Computed values

When rhombohedral Cd3Hg2S4Se (R3m) is calculated with revPBE+D3(BJ), the formation energy is -0.50 eV atom⁻¹. We ran rev-vdW-DF2 on monoclinic Nb2ReV (P2/m) (-1% [010] uniaxial strain) and found that its average DOS within approximately ±0.2 eV of the Fermi level is 0.740 states/eV per atom and its Fermi-surface average of vF is 5.207 10⁵ m/s. When hexagonal Co2In9K (P6/mmm) ((10-10) in-plane biaxial strain of +3%) is calculated with PBEsol, the V/N is 23.7 Å³/atom. Measurements on unstrained Co2In9K (P6/mmm) find a volume of 23.63 Å³/atom (293 K, diffraction). When hexagonal SZn (P63mc) ((11-20) in-plane biaxial strain of +0.8%) is calculated with PET-OMAD-S (machine-learned potential), the energy relative to the unstrained structure is 1.023 meV atom⁻¹ and the average in-plane stress (σxx + σyy)/2 (tensile > 0) is 1.071 GPa.